Calculated properties

PBE run on CsRbHfF6 (space group P3m1, No. 156) finished: a-axis lattice constant = 6.387 Å, unit-cell edge length c = 5.071 Å, density = 4.735 g cm⁻³, mean nearest-neighbour distance = 2.257 Å, shortest center-to-vertex distance in the F coordination polyhedron = 2.017 Å, longest center-to-vertex distance in the F coordination polyhedron = 2.022 Å
PBEsol run on ZrTaGe2 (space group Pmm2, No. 25), under 5 GPa pressure finished: a-axis lattice constant = 3.012 Å, b-axis length = 4.294 Å, unit-cell edge length c = 5.291 Å, density = 10.13 g cm⁻³, mean nearest-neighbour distance = 2.753 Å, shortest center-to-vertex distance in the Zr coordination polyhedron = 2.796 Å
PBE run on Nd2Co12P7 (space group P-6) finished: a-axis lattice constant = 9.079 Å, unit-cell edge length c = 3.628 Å
r2SCAN run on HfTi7Si7Ge (space group Pm, No. 6), (001) in-plane biaxial strain of +3% finished: a-axis lattice constant = 6.786 Å, b-axis length = 3.772 Å, unit-cell edge length c = 9.925 Å, density = 5.116 g cm⁻³, mean nearest-neighbour distance = 2.521 Å, shortest center-to-vertex distance in the Ge coordination polyhedron = 2.509 Å
PBE run on SrSnO3 (space group P4/mbm, No. 127), (001) in-plane biaxial strain of -2.25% finished: a-axis lattice constant = 5.615 Å, unit-cell edge length c = 4.252 Å, density = 6.300 g cm⁻³, mean nearest-neighbour distance = 2.172 Å, shortest center-to-vertex distance in the Sr coordination polyhedron = 2.602 Å, longest center-to-vertex distance in the Sr coordination polyhedron = 2.808 Å [measured: unstrained SrSnO3 (orthorhombic, Pnma): density = 6.56 g/cm³ (powder, X-ray density)]
PBEsol run on LiAg2 (space group P6/mmm, No. 191) finished: a-axis lattice constant = 4.644 Å, unit-cell edge length c = 2.719 Å, density = 7.282 g cm⁻³, mean nearest-neighbour distance = 2.694 Å
PBE+U run on Mn2Fe3O8 (space group Cmce, No. 64) finished: a-axis lattice constant = 5.929 Å, b-axis length = 11.73 Å, unit-cell edge length c = 8.697 Å
r2SCAN run on wurtz-stannite MgCu2SiSe4, uniaxial [100] strain of -1.5% finished: a-axis lattice constant = 7.830 Å, b-axis length = 6.828 Å, unit-cell edge length c = 6.532 Å, density = 4.711 g cm⁻³, mean nearest-neighbour distance = 2.354 Å, shortest center-to-vertex distance in the Mg coordination polyhedron = 2.550 Å [measured: MgCu2SiSe4 (Pmn21): a = 7.953, b = 6.797, c = 6.507 Å (293 K, diffraction, on the paper's own axes); unstrained MgCu2SiSe4 (orthorhombic, Pmn21): density = 4.676 g/cm³ (single crystal, calculated from X-ray cell)]